{"formula": "NaAgSc2Te2Se2", "sg": "P4/mmm, #123", "case": "Ni at the Ag position (Ni_Ag), site fraction 1/4", "xc": "DFT (PBE)", "substitution energy E_sub [eV]": 0.15}
{"formula": "PtPdS4", "sg": "P2/m, #10", "case": "free-standing 2D crystal, 2 layers thick", "xc": "DFT (PBE)", "calculated band gap E_g [eV]": 0.29}
{"formula": "Pt2TeS3", "case": "sheet", "xc": "DFT (PBE)", "electron affinity (EA) [eV]": 4.38}
{"formula": "ordered W0.5Mo0.5GeSi", "sg": "Cmmm, #65", "case": "Ga at the Ge position (Ga_Ge), site fraction 1/12", "xc": "DFT (r2SCAN)", "lattice parameter a [Å]": 4.618, "lattice parameter b [Å]": 8.019, "cell parameter along the c axis [Å]": 4.608, "average distance from the dopant site to its 10 nearest neighbors [Å]": 2.672, "ΔV_atom/V_atom [%]": -0.035}
{"formula": "WMoS3Te", "sg": "P3m1", "case": "Bi substituting for Te, 1 in 4", "xc": "PET-MAD-S 1.6+D3(BJ) (machine-learned potential)", "substitution energy E_sub [eV]": 0.73}
{"formula": "Ti2TaAl3", "sg": "Pmmm, #47", "case": "(110) surface plane, slab thickness = 9.2 Å", "xc": "optB86b-vdW", "DOS within ~0.2 eV of E_F [states/eV per atom]": 0.954}
{"formula": "NbCoPb", "sg": "F-43m, #216", "case": "(110) surface plane, slab thickness = 6.3 Å", "xc": "DFT (PBEsol)", "average nearest-neighbor distance [Å]": 2.507, "z_max − z_min of the slab's atomic positions [Å]": 4.811, "minimum distance between any two atoms [Å]": 2.380}
{"formula": "NaLiNb2Br12", "sg": "Pc", "xc": "DFT (LDA)", "calculated largest spacing between adjacent energy levels near the Fermi level [eV]": 1.380, "calculated highest occupied to lowest unoccupied eigenvalue gap [eV]": 1.380}
{"formula": "WMoSSe3", "sg": "P3m1", "case": "neutral Se vacancy (site 2 of 3), 24-atom cell", "xc": "r2SCAN+D3(BJ)", "avg. 1NN radial relaxation around the defect (+ outward, − inward) [Å]": -0.075, "displacement d_max of the most displaced host atom [Å]": 0.095}
{"formula": "Pb3Sn2Se2Te3", "sg": "Imm2", "case": "(010) surface, 6.3 Å film", "xc": "DFT (PBEsol)", "valence band maximum below the vacuum level [eV]": 4.00}
{"formula": "rock-salt BaTe", "sg": "Fm-3m", "xc": "optB88-vdW", "directionally averaged hole effective mass (harmonic mean) [m0]": 0.371}
{"formula": "beta-NiAl", "case": "(110) surface plane, slab thickness = 6.0 Å", "xc": "DFT (PBE)", "remark": "doubtful: the k-mesh, or the interpolation on it, may be too coarse", "DOS within ~0.2 eV of E_F [states/eV per atom]": 0.463}
{"formula": "LaCuOS", "sg": "P4/nmm, #129", "case": "+1% biaxial strain in the (001) plane", "xc": "DFT (r2SCAN)", "calculated largest spacing between adjacent energy levels near the Fermi level [eV]": 1.903, "calculated highest occupied to lowest unoccupied eigenvalue gap [eV]": 1.903, "observed": "unstrained LaCuOS (ZrCuSiAs type, P4/nmm): band gap 3.1 eV"}
{"formula": "ordered ZrNCl0.5Br0.5", "sg": "R3m, #160", "case": "free-standing 2D crystal, 2 layers thick", "xc": "hybrid DFT (HSE06)", "remark": "doubtful", "electron affinity (EA) [eV]": 4.75}
{"formula": "ordered Y3Sc0.5Ga0.5N4", "sg": "C2/m, #12", "xc": "DFT (PBE)", "remark": "doubtful: it includes the strain energy of another functional's geometry", "enthalpy of formation [eV atom⁻¹]": -1.47}
{"formula": "vacancy-ordered double perovskite Cs2PtBr6", "case": "(110) surface plane, slab thickness = 11.3 Å", "xc": "HSE06@PBE", "calculated smallest direct gap [eV]": 2.417, "observed": "bulk Cs2PtBr6 (Fm-3m): optical gap 1.88 eV (powder)"}